Compound, Symmetry, Case, Functional, Remark, Result, lab value
cesium thulium zinc telluride CsTmZnTe3, Cmcm, -, vdW-DF3-opt2, -, a 4.351 Å; length of lattice vector b 16.617 Å; lattice parameter c 11.485 Å, "a = 4.347, b = 16.712, c = 11.516 Å (153 K, diffraction, on the paper's own axes)"
zinc selenide ZnSe, -, -, r2SCAN+D3, "of the electrons alone, at long wavelengths", index of refraction (n) 2.53; n_max − n_min 0.000, refractive index = 2.4 (at 2500 nm)
Cu, -, -, r2SCANh, -, elastic constant C33 189 GPa, -
TaCl3, C2/m, -, "PET-OMat (a learned potential that was trained on PBE), at its own relaxed structure and not DFT's", -, formation energy -1.2 eV/atom, TaCl3 (phase not stated): formation enthalpy = -553.5 kJ/mol (298 K)
zirconium germanide Zr5Ge3, P63/mcm, -, GGA-PBEsol, -, formation energy -0.9 eV/atom, -
titanite (CaO5SiTi), C2/c, -, "rVV10, Reuss's bound, as under hydrostatic pressure", -, incompressibility 123 GPa, "bulk modulus = 131.4 GPa (titanite structure, A2/a, isothermal, high-pressure phase, fit to data above 3.6 GPa, K' fixed at 4, high-pressure X-ray diffraction)"
c-Hf3N4, -, -, r2SCAN+rVV10, -, calculated minimum direct band gap 1.34 eV, band gap = 2.05 eV (soft X-ray absorption and emission spectroscopy)
cubic AlP, -, -, r2SCAN+D3, -, isotropic modulus of rigidity 51.7 GPa; isotropic Young's modulus 131 GPa; Poisson's ratio of a randomly oriented polycrystal 0.265; elastic constant C11 139 GPa; elastic constant C12 69.5 GPa; elastic constant C13 69.5 GPa, -
CsSCN, Pnma, -, vdW-DF3-opt2, -, formation energy -0.5 eV/atom, "formation enthalpy = -50 kcal/mol (298 K, thiocyanate)"
Eu3S4, I-43d, -, GGA-PBEsol, -, a 8.400 Å, a = 8.533 Å (Th3P4 type)
TmPt3, Pm-3m, -, "PET-OMat (a learned potential that was trained on PBE), at its own relaxed structure and not DFT's", -, V/N 17 Å³/atom, volume = 16.48 Å³/atom (diffraction)
Cr2O3, R-3c, -, PBE0, -, Cr spin moment 2.42 μ_B, "ordered moment = 2.8 μB (corundum, for Cr, neutron diffraction)"
D024 Pd3Zr, P63/mmc, -, HSE06+D3, -, a 5.543 Å; lattice parameter c 9.117 Å, "a = 5.612, c = 9.235 Å (DO24)"
FeLa4Sb2Se10, Pbcm, -, B3LYP, in its own antiferromagnetic order, net magnetic moment μ 0.0 μB/atom, -
ScAu2 intermetallic, I4/mmm, -, r2SCANh, -, a 3.526 Å; lattice parameter c 8.790 Å, "a = 3.508, c = 8.725 Å (MoSi2 type)"
iridium silicide IrSi3, P63mc, -, GGA-PBE, -, V/N 16 Å³/atom, volume = 13.57 Å³/atom (diffraction)
lithium hydride LiH, Fm-3m, -, r²SCAN, -, electronic contribution to the dielectric constant 3.89, electronic permittivity = 3.61
K2Si2O5, Cc, -, PBE+D3, -, V/N 15 Å³/atom, "volume = 15.15 Å³/atom (150 K, diffraction)"
phenacite-type Ge3N4, -, -, HSEsol, -, calculated minimum direct band gap 3.89 eV, -
barium bismuth iron sulfide Ba2BiFeS5, Pnma, -, "r2SCAN+rVV10, corrected for spin-orbit coupling", -, formation energy -1.4 eV/atom, -
layered LiCoO2, R-3m, -, rVV10, -, isotropic modulus of rigidity 84.0 GPa; isotropic Young's modulus 212 GPa; Poisson's ratio of a randomly oriented polycrystal 0.260; elastic constant C11 342 GPa; elastic constant C12 99.0 GPa; elastic constant C13 65.9 GPa, "shear modulus = 80 GPa (pulse-echo ultrasound), Young's modulus = 198 GPa (pulse-echo ultrasound), Poisson's ratio = 0.24 (pulse-echo ultrasound)"
TeI4, I41/amd, -, BEEF-vdW, -, a 17.967 Å; lattice parameter c 12.519 Å, "a = 16.12, c = 11.2 Å (tetragonal, X-ray diffraction)"
rock salt OV, Fm-3m, -, optB88-vdW, in its own antiferromagnetic order, net magnetic moment μ 0.0 μB/atom, -
beryl (Al2Be3O18Si6), -, at the r2SCAN geometry, "r2SCAN with independent particles and HSE06's gap, at 589 nm", -, index of refraction (n) 1.54; n_max − n_min 0.00275, "refractive index = 1.575 (beryl, single crystal, at 589 nm, mean index, emerald variety), size of the birefringence = 0.006 (beryl, at 589 nm, uniaxial negative)"
bcc Na, -, -, vdW-DF3-opt2, -, incompressibility 8 GPa, bulk modulus = 6.5 GPa
antifluorite GeMg2, Fm-3m, -, rVV10, -, formation energy -0.2 eV/atom, "formation enthalpy = -115 kJ/mol, or -0.398 eV/atom"
half-Heusler CoSbZr, -, -, r2SCAN+D3, -, formation energy -0.8 eV/atom, -
wurtzite CuH, -, -, r²SCAN, -, a 2.828 Å; lattice parameter c 4.532 Å, "a = 2.893, c = 4.614 Å (wurtzite)"
barium manganese fluoride BaMnF4, Cmc21, -, r2SCAN+D4, -, V/N 16 Å³/atom, "volume = 16.13 Å³/atom (296 K, diffraction)"
rock salt LaN, Fm-3m, -, MS2, -, V/N 18 Å³/atom, volume = 18.30 Å³/atom (diffraction)
braunite (Mn7O12Si), -, -, LDA, -, V/N 10 Å³/atom, volume = 10.38 Å³/atom (diffraction)
zinc telluride ZnTe, -, -, revPBE+D3, -, ωTO(Γ) 187 cm⁻¹, zone-centre TO phonon = 177 cm⁻¹ (300 K)